formula & space group & theory & result & expt. \\
\hline
Hf$_3$S$_4$ & Pm-3m, cubic & DFT (r2SCAN) & ρ$_{calc}$ 8.28 g/cm³; cohesion energy 5.95 eV atom⁻¹; total density of states (TDOS) at E$_F$ 0.457 per eV per atom & - \\
AcHO & R-3m, rhombohedral & DFT (r2SCAN) & ρ$_{calc}$ 7.62 g/cm³; formation energy ΔE$_{cp}$ relative to the most competing phases -62 meV/atom; cohesion energy 5.26 eV atom⁻¹ & - \\
TlAcSe$_2$ & P6$_3$/mmc, hexagonal & DFT (r2SCAN) & formation energy per atom -1.66 eV atom⁻¹ & - \\
Mn$_2$NH & P4/mmm, tetragonal & DFT (r2SCAN) & formation energy per atom -0.36 eV atom⁻¹ & - \\
MgIn$_2$SiP$_4$ & I-42m, tetragonal & DFT (r2SCAN) & atomic volume 23.2 Å3/atom & - \\
indium(III) arsenate (InAsO$_4$) & I-4, tetragonal & hybrid DFT (HSE06) & formation energy per atom -1.39 eV atom⁻¹ & InAsO4 (phase not stated): formation enthalpy = -233.8 kcal/mol (298 K) \\
KNaCu2F6 & P2/m & DFT (r2SCAN) & atomic volume 12.8 Å3/atom & - \\
LiPbF$_3$ & R3m, rhombohedral & DFT (r2SCAN) & net spin moment 0.00 Bohr magnetons per atom & - \\
Sr$_2$OF$_2$ & P3m1, trigonal & r2SCAN, for one domain at 0 K & unsigned longitudinal piezoelectric modulus d in the c direction 33.8 pC/N & - \\
MgMoPt & F-43m & r2SCAN, from the optical spectrum & Drude plasma frequency 3.56 eV & - \\
CaPt$_2$Si & P6$_2$22, hexagonal & DFT (r2SCAN) & solar absorptivity of a planar surface 48 %; plasmonic figure of merit −ε′/ε″ at 800 nm 0.16; reflectivity at 800 nm 55 %; daylight transmittance at a film thickness of 10 nm 35 %; absolute reflectance anisotropy between polarizations at 800 nm 2 points & - \\
WB2Se3S & P3m1 & rev-vdW-DF2 & formation energy per atom -0.38 eV atom⁻¹ & - \\
NaLi$_2$TaS$_4$ & I-42m, tetragonal & r2SCAN, of the electrons alone, at long wavelengths & refractive index 1.979; double refraction 0.057 & - \\
TlHf$_2$Se$_6$ & Immm, orthorhombic & r2SCAN+rVV10 & ρ$_{calc}$ 7.79 g/cm³; formation energy ΔE$_{cp}$ relative to the most competing phases 12 meV/atom; cohesion energy 4.66 eV atom⁻¹; total density of states (TDOS) at E$_F$ 0.07 per eV per atom & - \\
LiRhS$_2$ & P-3m1, trigonal & hybrid DFT (HSE06) & computed bandgap energy 1.95 eV & - \\
LuSeCl & Pmmn & hybrid DFT (HSE06) & computed bandgap energy 3.11 eV & - \\
Ti2TaH2 & I4/mmm & DFT (r2SCAN) & formation energy per atom -0.26 eV atom⁻¹ & - \\
BiB3O6 & I-42d & DFT (r2SCAN) & formation energy per atom -2.24 eV atom⁻¹ & - \\
PbBiAsTe & Pmm2, orthorhombic & vdW-DF3-opt2 & atomic volume 31.7 Å3/atom & - \\
Tl$_2$SrO$_2$ & P-3m1, trigonal & hybrid DFT (HSE06) & computed direct gap E$_g$^dir 2.65 eV & - \\
Ba$_2$H$_3$I & P-3m1, trigonal & r2SCAN+rVV10 & orientation-averaged dn/dp 20.15 10⁻³ per GPa; highest photoelastic stress coefficient 17.14 per TPa; max. AOFM for longitudinal acoustic waves 19.01 10⁻¹⁵ s³/kg; highest value of the Brillouin figure n⁷p²/(ρv) 370 10⁻⁹ m² s/kg & - \\
K2P3 & Fmmm & an independent-particle absorption spectrum (r2SCAN+rVV10, shifted to HSE06's gap) & photovoltaic efficiency limit for an absorber thickness of 50 nm 14.0 %; Δn(589 nm) 1.875; real part of the complex refractive index at 589 nm 3.27; computed absorption onset relative to the band gap 0.41 eV & - \\
Zr$_2$CCl$_2$ & P-3m1, trigonal & DFT (PBEsol) & lowest principal resistivity ρ$_{min}$ at room temperature (phonon scattering only) 36.15 μΩ·cm; ρ$_{max}$/ρ$_{min}$ over crystal directions 340.03; electron-phonon resistivity at 77 K in the Ziman approximation 5.46 μΩ·cm; phonon-limited (1/ρ)(dρ/dT) at room temperature 0.41 % per K; Drude relaxation time at room temperature 10.6 fs; PBEsol plasma energy 2.92 eV & - \\
NaAgMgTe2 & Pmc21 & r2SCAN+rVV10 & ρ$_{calc}$ 4.77 g/cm³; formation energy ΔE$_{cp}$ relative to the most competing phases 51 meV/atom; cohesion energy 2.97 eV atom⁻¹ & - \\
HfZrBI$_2$ & P3m1, trigonal & optB86b-vdW & net spin moment 0.00 Bohr magnetons per atom & - \\
TaVP & Pnma, orthorhombic & DFT (r2SCAN) & net spin moment 0.00 Bohr magnetons per atom & - \\
BeB$_2$C$_2$ & I4/mcm, tetragonal & DFT (PBE) & atomic volume 9.1 Å3/atom & - \\
mercury(II) bromide iodide (HgIBr) & Pmmn, orthorhombic & an optimally tuned hybrid with spin-orbit coupling & computed bandgap energy 2.68 eV & HgIBr (alloy, Cmc21): band gap = 2.7 eV (approximate absorption edge from UV-vis diffuse reflectance) \\
Zr2NbIn & P4/mmm & the learned potential PET-MAD, at its own relaxed structure and not DFT's & MLIP-relaxed volume 21.52 Å3/atom; MLIP formation energy (MLIP-relaxed structures) -0.203 eV atom⁻¹; ML-potential decomposition energy (negative if stable, all structures relaxed with the same potential) 59 meV/atom & - \\
RbScF$_4$ & P4/mmm, tetragonal & r2SCAN+rVV10 & smallest principal value of the conduction-band effective mass tensor 1.14 m0; m*$_{DOS}$,e 3.70 m0; interband spacing to the next-higher band at the electron band edge 0.42 eV; smallest splitting between the lowest and next conduction bands near the conduction band minimum 0.42 eV; hole effective mass in the lightest direction 0.62 m0; hole density-of-states effective mass 8.84 m0 & - \\
HgZnCr2O8 & Pm & G0W0 from r2SCAN (with r2SCAN's spin-orbit coupling added) & computed minimum direct band gap (G0W0+SOC) 3.42 eV; computed minimum direct gap minus fundamental gap from G0W0 with spin-orbit coupling 0.10 eV & - \\
CsScSn$_2$O$_6$ & C2/m, monoclinic & r2SCAN+rVV10 & formation energy per atom -2.41 eV atom⁻¹ & - \\